Simulation summary

Calculations on GeSn [Imm2, no. 44] (+2.25% shear deformation between [010] and [100]) with DFT (PBEsol) yield a wavenumber of the lowest-lying optical phonon at the Brillouin zone centre (negative if imaginary) of 31.54 cm^-1.
With DFT (PBEsol), we obtain for CaINSr [P-3m1, no. 164] an εs of 15.4.
Calculations on Zr2Ta2CoIrSi4 [C222] with DFT (PBEsol) yield a Poisson's ratio from the Hill-averaged bulk and shear moduli of 0.395, a speed of sound (longitudinal, polycrystalline) of 5.008 km s⁻¹, a S-wave velocity of the polycrystalline material of 2.087 km s⁻¹ and a θD from the mean sound velocity of 279.6 K.
As measured, unstrained InMnPd2 (Fm-3m) has an ordered moment of 4.3 μB (powder, for Mn, neutron diffraction). With hybrid DFT (HSE06), we obtain for L21 InMnPd2 (+1.5% equibiaxial strain in (001)) a DOS within ~0.2 eV of EF of 0.342 states/eV per atom, a spin polarization near EF of -13.62 %, a highest spin moment of any atom of 4.533 μB, a ΔE vs. the undeformed cell of 0.746 meV atom⁻¹ and an average in-plane stress (σxx + σyy)/2 (tensile > 0) of 0.878 GPa.
With r2SCAN+SOC, we obtain for BrIOSr2 [Ima2, no. 46] (+0.75% equibiaxial strain in (100)) a mean atomic volume of 30.6 A^3/atom.
With DFT (LDA), we obtain for BrOSc [P4/nmm, no. 129] a calculated smallest valence-to-conduction band gap at the same k-point of 3.444 eV.
With DFT (PBEsol), we obtain for I4KRb2Tl [P2/m, no. 10] (-1.2% [100] uniaxial strain) a ΔE vs. the undeformed cell of 0.197 meV atom⁻¹ and a σ (uniaxial, tension positive) of -0.116 GPa.
With DFT (r2SCAN), we obtain for AuCdCuSnTe4 [I-4, no. 82] a heat of formation of -0.24 eV atom⁻¹.
Calculations on Ga4InN5 [Immm, no. 71] with SevenNet-0 (machine-learned potential) yield a highest zone-center phonon frequency of the computed cell of 559.2 cm^-1.
Calculations on CuGaHg2STe3 [Cm, no. 8] with DFT (PBEsol) yield a S-wave velocity of the polycrystalline material of 1.649 km s⁻¹ and a θD from the mean sound velocity of 181.5 K.
Experiment gives CaO (Fm-3m) a cohesive energy of 254 kcal/mol (six-coordinate structure). With AFQMC, we obtain for CaO an E_coh of 5.514 eV atom⁻¹.
With PET-MAD-S 1.6 (machine-learned potential), we obtain for LiN2Ta [I-42d, no. 122] a K0 of 82 GPa.
With DFT (PBEsol), we obtain for As4Ge2MgZn [I-4, no. 82] a wavenumber of the lowest-lying optical phonon at the Brillouin zone centre (negative if imaginary) of 61.09 cm^-1.
With DFT (PBEsol), we obtain for Hf3N4V [P-6m2, no. 187] a DOS within ~0.2 eV of EF of 0.512 states/eV per atom, a Voigt–Reuss–Hill shear modulus of 144.8 GPa, an E_Hill of 370.9 GPa, an elastic stiffness coefficient c11 of 507.6 GPa, an elastic stiffness coefficient c12 of 155.9 GPa and an elastic stiffness coefficient c13 of 164.7 GPa.
With DFT (PBEsol), we obtain for GaInS2 [I4/mcm, no. 140] a DOS within ~0.4 eV of EF of 0.102 states/eV per atom.
With hybrid DFT (HSE06), we obtain for LaLuCu2O2Te2 [P4mm] an effective mass of electrons of 1.20 m₀.
With rVV10, we obtain for SbSe3Sn [R-3, no. 148] a heat of formation of -0.23 eV atom⁻¹.
Calculations on Nb2SSe7W2 [P3m1, no. 156] with rVV10 yield a mean atomic volume of 21.8 A^3/atom.
Calculations on Al2C2La5Y [I4/mmm, no. 139] with DFT (r2SCAN) yield a mean atomic volume of 27.6 A^3/atom.
With DFT (r2SCAN), we obtain for Ba4O5Pb [I4, no. 79] (remark: doubtful) a hole effective mass mh* harmonically averaged over directions of 1.429 m₀.
With hybrid DFT (HSE06), we obtain for Al3Nb2V [C2/m, no. 12] a K0 of 156 GPa.
Calculations on Co4GeSi [P4/mmm] with DFT (LDA) yield a DOS within ~0.2 eV of EF of 1.575 states/eV per atom, a spin polarization near EF of -26.29 % and a highest spin moment of any atom of 0.187 μB.
Calculations on F3NO4Sn3 [R3, no. 146] with SevenNet-0 (machine-learned potential) (remark: without LO-TO splitting) yield a highest optical phonon frequency at Γ of 1276 cm^-1.
With PBEsol+SOC, we obtain for AuBaCuF6 [C2, no. 5] (remark: doubtful: the run may have ended in a false, metastable or unconverged electronic or spin state) a calculated bandgap energy of 0.00 eV.